compound, symmetry, case, method, remark, result, lab value
orthorhombic Co₃Ga₂Ge, "Cmmm, no. 65", shear strain of +1.2% between the [100] and [001] directions, HSE06, -, net magnetic moment μ 0.42 Bohr magnetons per atom, -
L12 TiZn3, Pm-3m, -, PBEsol, -, highest zone-center phonon frequency of the computed cell 264.5 1/cm; Poisson's ratio (Voigt–Reuss–Hill average) 0.329, -
monoclinic SnSi₆C, "Pm, no. 6", -, WC, -, ΔHf 0.22 eV per atom, -
HfCoZn, Cmcm, -0.75% uniaxial strain along [100], PBEsol+DMFT, -, highest long-lived on-site d-electron moment in the paramagnetic (PM) phase 0.091 μB; maximum short-time (τ = 0) d-shell moment 1.394 μB; QP mass enhancement 1.161, -
rhombohedral Sn₂Ge₃, "R3m, no. 160", -, PET-OMAD-S (machine-learned potential), -, B0 52 GPa, -
Sr2Cu2InSi, P4mm, -, r2SCAN+SOC, -, ΔHf -0.31 eV per atom, -
cubic AlTe (aluminum monotelluride), "Fm3̄m, no. 225", uniaxially strained by +1.5% along [001], SCAN, -, mean atomic volume 24.8 Å^3/atom, -
rhombohedral SrBi₂HfO₆, "R3, no. 146", pressure: 3 GPa, SevenNet-l3i5 (machine-learned potential), -, mean atomic volume 15.6 Å^3/atom, -
monoclinic Nb₁₀SnPb, "C2/m, no. 12", uniaxially strained by -0.75% along [100], PBEsol, -, lowest optical-branch frequency at the BZ center (negative for an imaginary mode) 63.51 1/cm, -
monoclinic Ge₄Si, "C2/m, no. 12", -, HSE06, doubtful: it includes the strain energy of another functional's geometry, ΔHf 0.01 eV per atom, -
trigonal TaNb₂VC₄, "P3m1, no. 156", -, r2SCAN, without LO-TO splitting, ω_max(Γ) 702 1/cm, -
cubic InAlO₃, "Pm3̄m, no. 221", -, LDA, -, lowest optical-branch frequency at the BZ center (negative for an imaginary mode) -298.8 1/cm, -
NbSe2Cl2, C2/m, -, r2SCAN+D3(BJ), -, mean atomic volume 23.4 Å^3/atom, NbSe2Cl2 (P-1): volume = 23.68 Å³/atom (diffraction)
monoclinic Cu₅In, "C2/m, no. 12", -, PBEsol, -, mean atomic volume 12.9 Å^3/atom, -
cubic KRbNaBiF₆, "F4̄3m, no. 216", -, N12-SX, -, conduction-band effective mass 1.34 m_e, -
tetragonal InGeGaTe₃, "I4mm, no. 107", "(100) biaxial strain, ε = -1%", r2SCAN, -, ΔE vs. the undeformed cell 1.040 meV atom⁻¹; mean in-plane normal stress in the tension-positive convention -0.643 GPa, -
D022 MoNi₃, "I4/mmm, no. 139", -, HSE06, -, ΔHf 0.11 eV per atom, -
Ba2CuO3, Immm, -1.5% biaxial strain in the (001) plane, r2SCAN, -, lowest optical-branch frequency at the BZ center (negative for an imaginary mode) 89.59 1/cm, -
monoclinic Sr₂Ag₃In, "Cm, no. 8", pressure: 1 GPa, r2SCAN, -, cell parameter a 11.04 Å; lattice constant b 4.897 Å; lattice parameter c 7.776 Å; ρ 6.529 g/cm³; mean nearest-neighbour distance 2.982 Å; min. Ag–1NN distance 2.815 Å, -
rhombohedral Ca₂AuP, "R3m, no. 160", -, PBEsol, -, B0 42 GPa, -
monoclinic LaLuTa₂O₈, "C2, no. 5", -, PBEsol, without LO-TO splitting, ω_max(Γ) 798 1/cm, -
tetragonal LaZn₂HgSi, "I4mm, no. 107", -, r2SCAN+SOC, -, mean atomic volume 20.2 Å^3/atom, -
SrPdPt2O6, Cmmm, "+4.5% biaxial strain in the (100) plane, other dimensions held", PBEsol+DMFT, -, highest long-lived on-site d-electron moment in the paramagnetic (PM) phase 0.016 μB; maximum short-time (τ = 0) d-shell moment 0.857 μB, -
cubic Au₃VSe₄, "P4̄3m, no. 215", "(110) biaxial strain, ε = -0.75%", r2SCAN, -, mean atomic volume 27.0 Å^3/atom, -